Computed values

When SrIrNiP₂ (space group I4̄m2, #119) is calculated with MACE-MPA-0 (machine-learned potential) (remark: without LO-TO splitting), the highest optical phonon frequency at Γ is 311 cm⁻¹.

When SnZn₃SeTe₃ (space group R3m, #160) is calculated with PET-OMAD-S (machine-learned potential) (remark: without LO-TO splitting), the highest optical phonon frequency at Γ is 186 cm⁻¹.

We ran SevenNet-0 (machine-learned potential) on Ag₃SO₄F (space group P4̄3m, #215) (remark: without LO-TO splitting) and found that its highest optical phonon frequency at Γ is 965 cm⁻¹.

We ran LDA on H₅NCl₂ (space group Imm2, #44) (at 8 gigapascals) (remark: without LO-TO splitting) and found that its highest optical phonon frequency at Γ is 3147 cm⁻¹.

When KRb3Sr4Bi4 (space group I4mm) (+3.6% biaxial strain in the (001) plane) is calculated with HSE06 (remark: without LO-TO splitting), the highest optical phonon frequency at Γ is 138 cm⁻¹.

When cubic BaF₂ (space group Fm3̄m, #225) (C2/m starting geometry) is calculated with PBEsol (remark: without LO-TO splitting), the highest optical phonon frequency at Γ is 242 cm⁻¹. Measurements on it find a highest zone-centre phonon of 240.9 cm⁻¹ (fluorite, single crystal, 300 K, Raman spectroscopy).

We ran PET-OMAD-S (machine-learned potential) on Sn3C (space group P-3m1) (remark: without LO-TO splitting) and found that its highest optical phonon frequency at Γ is 559 cm⁻¹.

We ran MACE-MPA-0 (machine-learned potential) on AlSn₃Cu₂ (space group Fmm2, #42) (-1.2% [010] uniaxial strain) (remark: without LO-TO splitting) and found that its highest optical phonon frequency at Γ is 146 cm⁻¹.